Computed values

Task: estimate the PBE result for HfZrGe2O8 in P2 (+1% biaxial strain in the (100) plane, other dimensions held).
Answer: energy relative to the unstrained cell 2.669 meV/atom and mean in-plane stress, positive in tension 3.236 GPa

Task: estimate the r²SCAN result for In2AlAs3 in I-4m2 (-2.4% biaxial strain in the (110) plane).
Answer: volume 25.8 Å³/atom

Task: estimate the r²SCAN result for Sb2O5 in P21/c (+1.6% biaxial strain in the (100) plane, other dimensions held).
Answer: mean distance to the nearest neighbour 1.954 Å, shortest distance from O to its first shell of neighbours 1.890 Å and longest distance from O to its first shell of neighbours 2.164 Å

Q: What does PBE0@PBE give for hexagonal BN (remark: doubtful: the step to a band edge, which was taken from another method's bands, may not hold here)?
A: The calculated smallest direct gap is 5.561 eV.
As measured, BN (hexagonal layered, P63/mmc) has a smallest direct gap of 6.36 eV (film, 300 K, photocurrent excitation spectroscopy).

Q: What does PBE give for CdHgZnS3 in P3m1 (+1% biaxial strain in the (0001) plane)?
A: The energy relative to the unstrained cell is 1.251 meV/atom and the mean in-plane stress, positive in tension is 0.956 GPa.

Q: What does LDA give for Y4MgZnS8 in F-43m (+1.5% uniaxial strain along [111])?
A: The calculated band gap is 0.94 eV.

Q: What does PET-OMat-S (machine-learned potential) give for Mg4OsN4 in P-43m?
A: The longitudinal speed of sound in a polycrystal is 6.580 km/s, the transverse speed of sound in a polycrystal is 3.637 km/s and the elastic Debye temperature is 516.6 K.

Task: estimate the LDA result for Pd2NiGe2Si in P-4m2.
Answer: density of states within about 0.2 eV of the Fermi level 0.304 states/eV per atom

Q: What does PBEsol give for monteponite (CdO) (+0.8% uniaxial strain along [110])?
A: The lowest optical phonon at the zone centre (negative if imaginary) is 241.5 cm⁻¹.

Q: What does WC give for MgMnGe in P4/nmm (-1.5% uniaxial strain along [001])?
A: The magnetic moment is 0.67 μB/atom.

Q: What does PET-MAD-S 1.6 (machine-learned potential) give for CdZn6Se3Te4 in R3m (+3% biaxial strain in the (0001) plane)?
A: The volume is 28.0 Å³/atom.

Q: What does HSE06@PBE give for B6N5As in Cm (at 4 GPa)?
A: The calculated smallest direct gap is 2.189 eV.